Calculated properties

According to rVV10, CO2 (space group Pnma) (at 2 GPa) has an average volume per atom of 12.3 Å³ per atom. In the lab, CO2 (Pa-3) at ambient pressure shows a volume of 14.82 Å³/atom (150 K, diffraction).

According to MGGAC, FeAl2B2 (space group #127) has a density of states N(E) averaged over approximately E_F ± 0.2 eV of 0.297 states/eV per atom, a spin polarization near the Fermi level of 32.35 % and a maximum spin magnetic moment on a single atom of 0.455 μ_B.

At the SCAN+rVV10 level, AgIn8 (space group #139) (at 2 GPa) shows a calculated E_gap of 0.00 eV.

At the DFT-HSE06 level, CdHfF6 (space group #148) shows a calculated E_gap of 8.06 eV.

According to DFT (LDA), NiCo3Si8 (space group #65) (ε_biax = -2.4% in the (001) plane) has an average volume per atom of 11.9 Å³ per atom.

According to PBEsol+SOC, NpNi2Ge2 (space group I4/mmm) (remark: not the ground state) has a net spin moment of 0.64 Bohr magnetons per atom.

According to DFT-PBEsol, LaZnGa (space group #12) has a density of states N(E) averaged over approximately E_F ± 0.2 eV of 0.489 states/eV per atom, an isotropic shear modulus μ (Hill approximation) of 43.05 GPa, a VRH-averaged elastic modulus E of 105.0 GPa, an energy relative to the Imm2 phase of -4.27 meV atom⁻¹, a Hill-averaged Poisson ratio of 0.220 and a longitudinal wave speed c_L in a polycrystal of 4.136 km s⁻¹.

According to MACE-MPA-0 (machine-learned potential), Hg3Zn4S5Se2 (space group #160) (remark: without LO-TO splitting) has a highest phonon wavenumber at q = 0 (without LO–TO splitting) of 298 cm-1.